Simulation summary

ScBiO4 (space group P2/c, monoclinic) | r2SCAN | theoretical band gap 1.56 eV
MgZnSi2Sb3P (space group P1, triclinic), -0.8% uniaxial strain along [001] | TASK | theoretical band gap 1.37 eV
SiC (space group P42/mnm, tetragonal) | PBEsol | theoretical band gap 1.93 eV [measured: SiC (3C): band gap 2.3 eV (indirect; same value listed for 0 K and room temperature)]
PtS (space group P42/m, tetragonal), +1.5% biaxial strain in the (001) plane | rev-vdW-DF2 (remark: doubtful: the gap is so narrow that the bands may be crossed or inverted) | theoretical band gap 0.12 eV [measured: unstrained PtS (P42/mmc): band gap 0.64 eV (thermal gap)]
Ti2WIn (space group P4/mmm, tetragonal), +3% uniaxial strain along [110], other dimensions held | HSE06 | theoretical band gap 0.00 eV
In4GaBSb6 (space group C222) | r2SCAN | theoretical band gap 0.00 eV
H4ZnO2Br2 (space group C2/m, monoclinic) | PBEsol+U | theoretical band gap 3.55 eV
Zr2TiN3 (space group Immm) | HISS | theoretical band gap 0.00 eV
Ga7N2P2As3 (space group R3m, rhombohedral), +1.5% biaxial strain in the (0001) plane | PBEsol | theoretical band gap 0.00 eV
CuSn3O4 (space group Pmm2, orthorhombic) | optB88-vdW | theoretical band gap 0.00 eV
Cu3Au-type TiIr3, at 5 GPa | PBEsol+DMFT | theoretical band gap 0.00 eV
ReNi2 (space group Cmcm, orthorhombic) | PBEsol+DMFT | theoretical band gap 0.00 eV
Na2Hf2O5 (space group C2/m, monoclinic), -0.75% uniaxial strain along [100] | DD-PBE0 | theoretical band gap 6.60 eV
TiIrAl (space group P-62m) | PBEsol | theoretical band gap 0.00 eV
MgHg4Se5 (space group I-4m2, tetragonal) | HSE06 | theoretical band gap 0.43 eV
ZnSiN2 (space group I-42d), at 15 GPa | HISS | theoretical band gap 5.34 eV
CaGaAsO (space group P63mc) | HSE06 | theoretical band gap 2.47 eV
CaPdAu4 (space group F-43m, cubic) | PBEsol | theoretical band gap 0.00 eV
Pb2Sn2HgSe5 (space group Cm, monoclinic) | r2SCANh | theoretical band gap 1.02 eV
CdZn3O4 (space group P-4m2, tetragonal) | SCAN | theoretical band gap 0.61 eV [measured: CdZn3O4 (alloy, P63mc): band gap 2.46 eV (film, near-band-edge luminescence)]
rutile RuO2, +1.12% shear strain between [100] and [001] | HSE06 | theoretical band gap 0.00 eV [measured: unstrained RuO2 (rutile, P42/mnm): band gap 0 eV (metallic, no gap)]
ZrTiPd (space group P4/nmm, tetragonal), -0.8% biaxial strain in the (001) plane | PBEsol+DMFT | theoretical band gap 0.00 eV
NaCdPS4 (space group I-4, tetragonal) | HSE06 | theoretical band gap 3.98 eV
MoRu3 (space group P63/mmc, hexagonal) | r2SCAN+SOC | theoretical band gap 0.00 eV
MgZn2O3 (space group P-3m1, trigonal) | r2SCAN | theoretical band gap 2.58 eV [measured: MgZn2O3 (alloy, P63mc): band gap 3.99 eV (film, optical transmission)]
Ga2Al3N5 (space group R3m), at 2 GPa | HSE06 | theoretical band gap 4.28 eV [measured: Al0.6Ga0.4N (alloy, wurtzite, P63mc): band gap 4.72 eV (film, 295 K, optical transmission)]
Ca4SrO5 (space group I4/m) | evGW0@r2SCAN | theoretical band gap 6.05 eV
Na3HF2 (space group P-3m1, trigonal) | TPSSh | theoretical band gap 4.79 eV
SrCaCdAsSb (space group Cmc21) | optB88-vdW | theoretical band gap 0.55 eV
Mn2As (space group P4/nmm), on the lattice of Mn2Sb | MS-B86bl | theoretical band gap 0.00 eV
LaZrAs (space group P4/nmm, tetragonal) | HSEsol | theoretical band gap 0.00 eV
orthorhombic LaScO3 (space group Pnma), +1.6% biaxial strain in the (001) plane | RS-DDH | theoretical band gap 6.30 eV [measured: unstrained LaScO3 (Pnma): band gap 6.0 eV (onset of optical conductivity)]